Computed values

With DFT-r2SCAN, we obtain for orthorhombic BaSr2RhO5 [Immm] a total magnetic moment per atom of 0.11 μ_B/atom. Calculations on the (010) facet of monoclinic La3NTeSe [P2_1/m] (4.2 Å film) with optB88-vdW yield a density of states within about 0.2 eV of the Fermi energy of 0.821 states/eV per atom. With PBEsol+DMFT, we obtain for tetragonal Mg4FeRh5 [P4/mmm] a maximum dynamically screened moment of a d shell in the paramagnetic state of 2.836 Bohr magnetons and a largest instantaneous d-shell magnetic moment of 2.990 Bohr magnetons. Calculations on an As dopant on a P site in orthorhombic BaPd2PSb [Fmmm] (1 in 6) with DFT-r2SCAN yield a substitution energy E_sub of -0.04 eV. In the lab, undoped PtS2 (P-3m1) shows a band gap of 0.95 eV (layer-type structure). Calculations on a Ga dopant on a Pt site in 1T-PtS2 [P-3m1] (1 in 9) with DFT (LDA) yield a calculated widest gap in the density of states around EF of 0.433 eV and a calculated energy separation between the highest filled and lowest empty states of 0.000 eV. With DFT-HSE06, we obtain for a neutral Sb-on-Ga antisite in GaAl3Sb4 [P3m1] (32-atom cell) a calculated widest gap in the density of states around EF of 0.394 eV and a calculated energy separation between the highest filled and lowest empty states of 0.394 eV. With DFT-PBEsol, we obtain for the (11-20) facet of rhombohedral MgHgZn2S4 [R3m] (5.9 Å film) a surface energy γ of 0.43 J/m^2. With r2SCAN-L, we obtain for rhombohedral La4Zn3Ga [R-3m] (remark: doubtful: it includes the strain energy of another functional's geometry) a formation enthalpy of -0.41 eV/atom. Measurements on ZrS2 (P-3m1) find an ionisation energy of 6.9 eV (single crystal, (001) face, photoemission threshold). Calculations on a sheet of ZrS2 [R-3m] (1 layer) with N12 yield an ionisation energy of 6.36 eV. With DFT-HSE06, we obtain for the (100) surface of FePdNi [I4mm] (3.9 Å film) a density of states within about 0.2 eV of the Fermi energy of 0.377 states/eV per atom and a degree of spin polarisation around EF of -30.24 %. Calculations on rhombohedral BaNiGe2 [R-3m] with MACE-MPA-0 (machine-learned potential) yield a volume of 22.5 Å³ per atom. With DFT-HSE06, we obtain for neutral O at an interstitial site in tetragonal VPt14Zn [P4/mmm] (32-atom cell, from the pure elements) (remark: doubtful: it includes the strain energy of another functional's geometry) a defect formation energy of 2.69 eV. Calculations on orthorhombic Ga2In2P3As [Cmm2] with DFT-HSE06 (remark: doubtful: the result may have an error that comes from the set-up or the analysis) yield a Young's modulus (Voigt–Reuss–Hill average) of 108.3 GPa. Calculations on monoclinic ZrTiSn2Te8 [Cm] with mBEEF (remark: doubtful: it includes the strain energy of another functional's geometry) yield an excess enthalpy over a mechanical mixture of Cmc21 TiSnTe4 and Cmc21 ZrSnTe4 of 1.698 meV atom⁻¹. Calculations on an Al dopant on an Au site in tetragonal TiAu4 [I4/m] (25% Al) with DFT-HSE06 (remark: doubtful: the average over energy may be far from the value at the Fermi level itself, and can even change the other way) yield a density of states within about 0.4 eV of the Fermi energy of 0.351 states/eV per atom. Calculations on rhombohedral TaNb4Ti2C7 [R-3m] with DFT-PBEsol yield a density of states within about 0.4 eV of the Fermi energy of 0.320 states/eV per atom, a VRH shear modulus G of 208.1 GPa, a Young's modulus (Voigt–Reuss–Hill average) of 509.1 GPa, a single-crystal elastic constant C11 of 572.3 GPa, a single-crystal elastic constant C12 of 163.8 GPa and a single-crystal elastic constant C13 of 186.6 GPa. With PET-MAD-S 1.6 (machine-learned potential), we obtain for a Sb dopant on a Ti site in tetragonal Ti2Rh [I4/mmm] (1 in 18) a substitution energy E_sub of 0.56 eV. Calculations on the (001) facet of orthorhombic Sc6Ag5Sn [Immm] (21.7 Å film) with MACE-MPA-0 (machine-learned potential) yield a surface energy γ of 1.10 J/m^2. Calculations on the (110) facet of tetragonal Y4AgIn [P4/mmm] (5.0 Å film) with DFT-r2SCAN yield a work function φ of 3.15 eV. Calculations on Bi substituting for Se (site 3 of 3) in MoSSe [P3m1] (1 in 12) with r2SCAN+D3(BJ) yield a length of lattice vector a of 3.240 angstrom, a lattice parameter c of 19.16 angstrom, a mean dopant–neighbour distance over the 3 closest atoms of 2.863 angstrom and a volume change per atom of 1.365 %. In the lab, Cu3PSe4 (Pmn21) shows an optical gap of 1.4 eV (at room temperature, by diffuse reflectance, on a powder). With HISS, we obtain for tetragonal Cu3PSe4 [I-42m] a calculated widest gap in the density of states around EF of 1.862 eV and a calculated energy separation between the highest filled and lowest empty states of 1.862 eV. Calculations on a neutral Ir vacancy (site 2 of 3) in La2Ir4SbAs3 [P-4m2] (30-atom cell, from the pure elements) with DFT-PBEsol yield a defect formation energy of 0.50 eV. With DFT-r2SCAN, we obtain for orthorhombic Ni5Si [Pmmn] a formation enthalpy of -0.25 eV/atom. Calculations on the (100) facet of tetragonal Pd3Se [I-4] (12.6 Å film) with DFT-PBEsol (remark: doubtful: the cells may differ in a second way, such as a distortion that only some of them made, so their differences needn't come from the stated change) yield a density of states within about 0.2 eV of the Fermi energy of 0.727 states/eV per atom. Calculations on rhombohedral Mn3Ge [R-3m] with DFT-r2SCAN yield a length of lattice vector a of 5.347 angstrom, a lattice parameter c of 6.551 angstrom, a ρ of 7.291 g/cm³, a mean nearest-neighbour distance of 2.674 angstrom and an avg. distance from Ge to its 12 NNs of 2.674 angstrom. Calculations on the (010) facet of monoclinic InGa2P2Sb [Cm] (8.2 Å film) with DFT-HSE06 yield an electron affinity χ of 3.76 eV. With PBEsol+DMFT, we obtain for a Co dopant on a W site (6-fold site) in monoclinic W2As3 [C2/m] (1 in 12) a maximum dynamically screened moment of a d shell in the paramagnetic state of 0.149 Bohr magnetons and a largest instantaneous d-shell magnetic moment of 1.395 Bohr magnetons. With r2SCAN+SOC, we obtain for a neutral C vacancy (site 1 of 2) in Zr8In2C3N3 [P-3m1] (48-atom cell) a density of states within about 0.4 eV of the Fermi energy of 0.314 states/eV per atom. With MACE-MPA-0 (machine-learned potential), we obtain for a Cd dopant on a Bi site in eulytite (Bi4Si3O12) (1 in 8) a substitution energy E_sub of 2.10 eV. Calculations on the (10-10) facet of trigonal Sc3As2S [P-3m1] (13.1 Å film) with DFT-HSE06 yield a density of states within about 0.2 eV of the Fermi energy of 0.390 states/eV per atom. With BEEF-vdW, we obtain for the (001) surface of CaPtGa2 [Cmcm] (6.9 Å film) (remark: doubtful: it includes the strain energy of another functional's geometry) a surface energy γ of 0.94 J/m^2. With SG4, we obtain for a Sn dopant on a Sb site in orthorhombic Sc2SbSe [Pnma] (1 in 8) (remark: doubtful: it includes the strain energy of another functional's geometry) a substitution energy E_sub of 0.67 eV.